Task: estimate the hybrid DFT (HSE06) result for trigonal Ta2Ti2CN3 [P3m1, No. 156].
Answer: average DOS within approximately ±0.2 eV of the Fermi level 0.216 states/eV per atom, degree of spin polarisation around EF 52.99 % and highest spin moment of any atom 0.614 μB

Q: What does GFN1-xTB (tight binding) give for r-BN [R3m, No. 160] (uniaxially strained by +2% along [11-20])?
A: The average volume per atom is 9.4 A^3/atom.
In experiments on unstrained BN (F-43m), the volume is 5.91 Å³/atom (diffraction).

Task: estimate the DFT (PBEsol) result for InGa2P2As [Imm2].
Answer: average volume per atom 22.6 A^3/atom

Q: What does PET-OMat-S (machine-learned potential) give for tetragonal AgCu2Ti [I-4m2, No. 119]?
A: The elastic tensor component C44 is 74.61 GPa, the ν_VRH is 0.384, the longitudinal wave speed cL in a polycrystal is 4.545 km/s, the transverse elastic wave velocity in the polycrystal is 1.970 km/s and the θD from the mean sound velocity is 271.8 K.

Q: What does PET-MAD-S 1.6 (machine-learned potential) give for rhombohedral VW2N3 [R32, No. 155]?
A: The wavenumber of the lowest-lying optical phonon at the Brillouin zone centre (negative if imaginary) is 166.9 cm⁻¹.

Q: What does DFT (PBEsol) give for monoclinic VPtGe [P21/m, No. 11] (+1.5% equibiaxial strain in (100))?
A: The wavenumber of the lowest-lying optical phonon at the Brillouin zone centre (negative if imaginary) is 93.14 cm⁻¹.

Q: What does hybrid DFT (HSE06) give for orthorhombic SrGa2Se2Te2 [Cccm, No. 66] (using the BaGa2Se2Te2 cell parameters)?
A: The calculated direct band gap is 1.961 eV.

Task: estimate the optB88-vdW result for orthorhombic ordered Ga0.25Al0.75Sb0.75As0.25 [Pmm2, No. 25].
Answer: wavenumber of the lowest-lying optical phonon at the Brillouin zone centre (negative if imaginary) 62.45 cm⁻¹

Task: estimate the r²SCAN+SOC result for rhombohedral Ge3Pb6C [R3m, No. 160].
Answer: formation enthalpy 0.55 eV/atom

Task: estimate the DFT (r2SCAN) result for CoNiB2 [Pmn21].
Answer: λep 0.262 and electron mean free path at 300 K 7.203 nm

Task: estimate the DFT (r2SCAN) result for orthorhombic Ge6SSe3Te2 [Pmm2, No. 25].
Answer: formation enthalpy -0.09 eV/atom

Q: What does DFT (r2SCAN) give for tetragonal TaPt [P4/nmm, No. 129] (under biaxial strain of +3% in the (100) plane, other dimensions fixed)?
A: The wavenumber of the lowest-lying optical phonon at the Brillouin zone centre (negative if imaginary) is 95.08 cm⁻¹.

Task: estimate the hybrid DFT (HSE06) result for MoAl [Pmma].
Answer: wavenumber of the lowest-lying optical phonon at the Brillouin zone centre (negative if imaginary) -38.39 cm⁻¹

Task: estimate the PET-OMAD-S (machine-learned potential) result for trigonal InGa5Sb6 [P31m, No. 157].
Answer: formation enthalpy -0.11 eV/atom

Task: estimate the DFT (r2SCAN) result for tetragonal MoAgGa2 [P4/mmm, No. 123].
Answer: density ρ 9.274 g/cm³, average distance from each atom to its closest neighbor 2.728 angstrom, lattice parameter along the a axis 4.206 angstrom, c 3.474 angstrom and ⟨d⟩ from the Mo site to its 12 NNs 2.810 angstrom

Task: estimate the SevenNet-0 (machine-learned potential) result for hexagonal Sc2AuZnSi2 [P-6m2, No. 187].
Answer: formation enthalpy -0.66 eV/atom